DFT results

| compound | symmetry | system | expt. | functional | remark | result |
|---|---|---|---|---|---|---|
| O4TiW | No. 44 | (100) face, 8.0 Å slab | - | GGA-PBE | - | electron work function 3.9 eV |
| L12 AgAu3 | No. 221 | - | - | GGA-PBE | - | mass density 16.25 g cm⁻³; average nearest-neighbor distance ⟨dNN⟩ 2.933 Å; a 4.148 Å; average distance from Ag to its 12 nearest neighbors 2.933 Å; average distance from Au to its 12 nearest neighbors 2.933 Å |
| HfSe6Sr | - | 2D form | - | r²SCAN | doubtful | DOS within ~0.4 eV of EF 0.315 states/eV per atom |
| PtS2Se2Sn | No. 6 | 2D form, 2 ML | - | GGA-PBE | doubtful: the k-points may have missed a band edge, or a crossing of bands | conduction-band effective mass 1.41 m₀ |
| Hg8Se3STe4 | P3m1 | - | - | Stillinger-Weber (force field) | - | elastic constant C44 14.99 GPa; largest normal-mode wavenumber at the simulation cell's Brillouin-zone center 318.2 cm-1; ΔH_mix relative to Hg2SeTe (P3m1) and Hg2STe (P3m1) -0.057 meV/atom |
| AlGaNP | No. 160 | Ge_Al center, 1 out of 7 | - | PET-OMat-S (machine-learned potential) | - | substitution energy E_sub 1.4 eV |
| Na3OCl | Pm-3m | Se substituting for Cl, 1 in 8 | - | GGA-PBEsol | - | substitution energy E_sub 2.5 eV |
| ordered Hf0.6Zr0.4N | No. 166 | neutral O_i center, 40-atom cell, μi = μi(pure element) | - | GGA-PBEsol | - | formation energy -0.2 eV |
| tetragonal As2BaFe2 | No. 139 | - | volume 20.43 Å³/atom (293 K, diffraction) | GGA-PBEsol | - | volume 19 A^3/atom |
| AgCo | No. 187 | (11-20) face, 4.0 Å slab | - | PET-OMat-S (machine-learned potential) | - | γ_surf 1.2 J m-2 |
| G-phase Al12Mn | - | (001) face, 7.4 Å slab | - | r²SCAN | - | average nearest-neighbor distance ⟨dNN⟩ 2.592 Å; separation of the film's two opposite outermost atomic planes 6.246 Å; shortest nearest-neighbor distance 2.516 Å |
| TaWMoSi6 | Fmm2 | (100) surface, 4.6 Å film | - | PET-MAD-S 1.6 (machine-learned potential) | - | γ_surf 2.2 J m-2 |
| NiPtSi2 | No. 99 | (110) face, 9.2 Å slab | - | GGA-PBE | - | γ_surf 0.8 J m-2 |
| RuIr2NiAl4 | Pmmm | - | - | PET-OMat-S (machine-learned potential) | - | B0 200 GPa |
| Ba2CuH6 | Cmce | O substituting for H (site 3 of 3), 8.33% O | - | GGA-PBEsol | doubtful | ΔV/V (per-atom volumes) 1.414 % |
| AlInMgO4 | No. 160 | - | - | MACE-MPA-0 (machine-learned potential) | - | Hill-averaged shear modulus GH 66.61 GPa; Hill-averaged Young's modulus 174.6 GPa; elastic constant C11 236.2 GPa; elastic constant C12 119.5 GPa; elastic constant C13 104.1 GPa; elastic constant C33 257.4 GPa |
| hexagonal close-packed Ag | - | (0001) face, 14.1 Å slab | - | RPBE | - | DOS within ~0.2 eV of EF 0.285 states/eV per atom |
| B12Gd | No. 225 | - | - | GGA-PBEsol | - | DOS within ~0.4 eV of EF 0.087 states/eV per atom; spin polarisation near the Fermi level -18.04 %; maximum spin magnetic moment on a single atom 6.716 Bohr magnetons |
| ordered Zr0.6Ti0.4N | No. 12 | (100) face, 3.5 Å slab | - | GGA-PBE | - | electron work function 3.3 eV |
| Ba2OS | No. 156 | (11-20) face, 9.2 Å slab | - | GGA-PBE | - | γ_surf 0.2 J m-2 |
| corundum-type O3Ti2 | - | neutral V_Ti center, 40-atom simulation cell | - | GFN1-xTB (tight binding) | - | DOS within ~0.4 eV of EF 1.201 states/eV per atom |
| ω-Zr | P6/mmm | (0001) surface, 11.5 Å film | Zr (α (hcp), P63/mmc): mean surface energy 1.9 J/m² | PET-MAD-S 1.6 (machine-learned potential) | - | γ_surf 2.3 J m-2 |
| Si8GeC5Sn2 | Cm | - | - | MACE-MPA-0 (machine-learned potential) | - | Hill-averaged shear modulus GH 35.54 GPa; Hill-averaged Young's modulus 93.87 GPa; largest normal-mode wavenumber at the simulation cell's Brillouin-zone center 741.4 cm-1; ΔH_mix relative to Si4Ge3Sn (P3m1) and Si4C3Sn (P3m1) 74.36 meV/atom |
| WMoSeTe2S | P3m1 | - | - | rev-vdW-DF2 | - | ΔH_mix relative to WMoSeTe3 (P3m1) and WMoSeS3 (P3m1) 36.62 meV/atom |
| PdSi2Ti | No. 26 | - | - | GGA-PBEsol | - | DOS within ~0.2 eV of EF 0.431 states/eV per atom |
| orthorhombic LaLuO3 | - | (001) face, 11.6 Å slab | bulk LaLuO3 (perovskite, Pnma): optical gap 5.6 eV | PBE+D3(BJ) | - | calculated E_gap 3.2 eV |
| rhombohedral Cl3Cr | - | neutral V_Cl center, 32-atom cell, Cr-rich growth conditions | - | LDA | doubtful: it includes the strain energy of another functional's geometry | formation energy 1.5 eV |
| InLi3 | No. 225 | Cd_Li center (next to 8 Li), 1 out of 24 | - | vdW-DF-cx | - | DOS within ~0.4 eV of EF 0.372 states/eV per atom |
| BaO6SnSrTi | No. 47 | - | - | LDA | - | reciprocal of the direction-averaged inverse hole effective mass 1.054 m₀; Hill-averaged shear modulus GH 107.7 GPa; Hill-averaged Young's modulus 269.8 GPa; polycrystalline Poisson's ratio ν (Hill average) 0.253; aggregate compressional wave velocity VP 7.136 km s⁻¹; transverse wave speed cT in a polycrystalline solid 4.106 km s⁻¹ |
| ordered Ge1.5Si1.5N4 | No. 174 | neutral Si_N center (next to 3 Si), 28-atom simulation cell | - | HSE | doubtful: the k-mesh, or the interpolation on it, may be too coarse | calculated largest eigenvalue gap in the neighborhood of the Fermi level 1.883 eV; net magnetic moment of the simulation cell (spin only) 0.000 Bohr magnetons; maximum spin magnetic moment on a single atom 0.000 Bohr magnetons |
| AsGa3InPSb2 | No. 8 | - | - | GGA-PBEsol | - | shortest nearest-neighbor distance 2.394 Å |
| alpha-cristobalite-like CO2 | No. 92 | (100) face, 6.0 Å slab | - | HSE06@PBE | - | calculated smallest direct gap 7.049 eV |